DFT results

BiSbSTe2 (R3m), sheet, 1 layer by r2SCAN+D3(BJ) (remark: doubtful) => E_vac − E_CBM 4.19 eV
Ga4AlAs5 (Cm, monoclinic), (11-20) surface plane, 4.0-Å-thick slab by DFT (r2SCAN) => E_vac − E_CBM 3.60 eV
NaCl, (001) surface plane, 5.6-Å-thick slab by PBE0@PBE => E_vac − E_CBM 1.11 eV [measured: NaCl (Fm-3m): electron affinity = 0.8 eV (published photoelectric threshold minus luminescence-excitation gap)]
In2CO (P3m1, trigonal), (11-20) surface plane, 3.7-Å-thick slab by DFT (PBE) => E_vac − E_CBM 4.77 eV
Ge2N2O (Cmc2_1, orthorhombic), (010) surface plane, 5.8-Å-thick slab by PBE+D3 => E_vac − E_CBM 4.66 eV
Bi4PO4Cl (C2/m), (010) surface, 3.8 Å film by DFT (PBE) => E_vac − E_CBM 3.27 eV
cotunnite-type CaH2 (Pnma, orthorhombic), (010) surface plane, 7.1-Å-thick slab by DFT (PBEsol) => E_vac − E_CBM 1.40 eV
GaAl2As3 (P3m1), (11-20) surface, 8.0 Å film by DFT (LDA) => E_vac − E_CBM 4.27 eV